Q: What does r2SCAN+rVV10 give for hexagonal KAg₃Cu₂S₃ [P6₃/mcm]?
A: The magnetization M is 0.00 Bohr magnetons per atom.

Q: What does r2SCAN give for MgCd2Bi2 [P-3m1]?
A: The formation energy per atom is -0.07 eV atom⁻¹.

Q: What does PBE give for hexagonal LuCo₃B₂ [P6/mmm]?
A: The shear modulus is 130.3 GPa and the Young's modulus is 325 GPa.

Task: estimate the HSE06 result for cubic RbKPd [F4̄3m].
Answer: computed Eg (direct) 1.09 eV

Task: estimate the PBE result for tetragonal Sn₂GeO₆ [P4₂/mnm].
Answer: average volume per atom 11.6 Å^3/atom

Q: What does PBEsol, quasi-harmonic to first order give for tetragonal LiGeBO₄ [I4̄]?
A: The αL (directional mean, 300 K, PBEsol) is 8.0 ppm/K, the average linear thermal expansion coefficient from 300 to 1000 K calculated with PBEsol is 10.8 ppm/K and the PBEsol Grüneisen parameter γ at 300 K is 0.83.

Task: estimate the r2SCAN+rVV10 result for KZnBi [P63/mmc].
Answer: formation energy per atom -0.36 eV atom⁻¹

Task: estimate the HSE06 result for triclinic Ag₂TeS₃ [P1̄].
Answer: computed energy gap 1.56 eV

Q: What does r2SCAN give for orthorhombic HfMoGe [Pnma] (non-spin-polarized)?
A: The formation energy per atom is -0.59 eV atom⁻¹.

Q: What does r2SCAN+U give for K2Cr3F9 [Amm2]?
A: The computed Eg (direct) is 0.65 eV.

Task: estimate the r2SCAN result for cubic SrLaMgAg [F4̄3m].
Answer: volumetric mass density 4.82 g cm⁻³, energy above the convex hull of competing phases 107 meV atom⁻¹, cohesive energy 2.68 eV atom⁻¹ and Fermi-level density of states 0.76 per eV per atom

Task: estimate the r2SCAN result for rhombohedral CuFe₃O₆ [R32].
Answer: maximum local moment m_max 3.82 μB, volume magnetization μ0M 0.00 T and min(E_non-FM) − EFM -149 meV per magnetic atom

Task: estimate the r2SCAN result for SrEuNb2O6 [Imm2].
Answer: formation energy per atom -3.08 eV atom⁻¹

Task: estimate the r2SCAN+U result for NaCo2As3O10 [P-1].
Answer: volumetric mass density 4.37 g cm⁻³ and energy above the convex hull of competing phases 3 meV atom⁻¹

Task: estimate the r2SCAN result for monoclinic CaFe₂PtO₆ [C2/c].
Answer: volumetric mass density 5.98 g cm⁻³, energy above the convex hull of competing phases 35 meV atom⁻¹ and cohesive energy 5.12 eV atom⁻¹

Q: What does r2SCAN+rVV10 give for LiTl2TaTe4 [I-42m]?
A: The volumetric mass density is 7.11 g cm⁻³ and the cohesive energy is 3.57 eV atom⁻¹.

Q: What does r2SCAN give for CsAgPdCl6 [F-43m]?
A: The volumetric mass density is 3.71 g cm⁻³, the energy above the convex hull of competing phases is 76 meV atom⁻¹ and the cohesive energy is 2.68 eV atom⁻¹.

Q: What does r2SCAN+U give for monoclinic BaMnO₂ [P2₁/c]?
A: The magnetization M is 0.00 Bohr magnetons per atom.

Q: What does r2SCAN+rVV10 give for NaHg3O3Cl [R-3]?
A: The magnetization M is 0.00 Bohr magnetons per atom.

Measurements on BiMnO3 (monoclinic distorted perovskite, C2/c) find a saturation moment per atom of 0.72 μB (ceramic, 5 K, magnetometry). Measurements on BiMnO3 (monoclinic perovskite, C2) find an ordered moment of 3.2 μB (for Mn, 20 K, neutron powder diffraction).
Task: estimate the r2SCAN result for GdFeO3-type BiMnO₃ (remark: the magnetic order is undecided).
Answer: maximum local moment m_max 3.30 μB, volume magnetization μ0M 0.77 T and min(E_non-FM) − EFM 1 meV per magnetic atom

Q: What does r2SCAN+rVV10 give for tetragonal Zn₂SnS₄ [I4̄2m]?
A: The magnetization M is 0.00 Bohr magnetons per atom.

Q: What does optB86b-vdW give for rhombohedral Pt₂Te₃ [R3̄m]?
A: The formation energy per atom is -0.36 eV atom⁻¹.

Q: What does r2SCAN give for Lu2CuPS2 [C2]?
A: The magnetization M is 0.00 Bohr magnetons per atom.

Q: What does r2SCAN+rVV10 give for tetragonal MnU₂O₂Te₂ [P4̄m2]?
A: The computed energy gap is 0.29 eV.

Task: estimate the PBE result for orthorhombic LiAlS₂ [Pna2₁].
Answer: volumetric mass density 2.01 g cm⁻³, energy above the convex hull of competing phases -119 meV atom⁻¹ and cohesive energy 4.09 eV atom⁻¹

As measured, TeO3 (R-3c) has a volume of 11.27 Å³/atom (diffraction).
Task: estimate the r2SCAN+rVV10 result for TeO3 [R-3c].
Answer: average volume per atom 11.3 Å^3/atom

Q: What does PBE give for cubic CaCu₃Ge₄O₁₂ [Im3̄]?
A: The average volume per atom is 9.8 Å^3/atom.

Q: What does optB86b-vdW give for tetragonal PbAu₂S₂ [I4₁/amd]?
A: The volumetric mass density is 9.33 g cm⁻³ and the energy above the convex hull of competing phases is 50 meV atom⁻¹.

Q: What does r2SCAN give for orthorhombic K₉V₂P₄F₅ [Fmm2]?
A: The formation energy per atom is -1.74 eV atom⁻¹.

In the lab, NiSb2O6 (P42/mnm) shows an ordered moment of 1.6 μB (for Ni, 1.5 K, neutron powder diffraction).
Q: What does r2SCAN+U give for trirutile-type NiSb₂O₆?
A: The maximum local moment m_max is 1.71 μB, the volume magnetization μ0M is 0.00 T and the min(E_non-FM) − EFM is -6 meV per magnetic atom.

Task: estimate the PBE0 result for tetragonal Cs₂PbZnF₆ [P4mm].
Answer: formation energy per atom -2.58 eV atom⁻¹

Q: What does r2SCAN+D4 give for WTeSe [P63mc]?
A: The formation energy per atom is -0.32 eV atom⁻¹.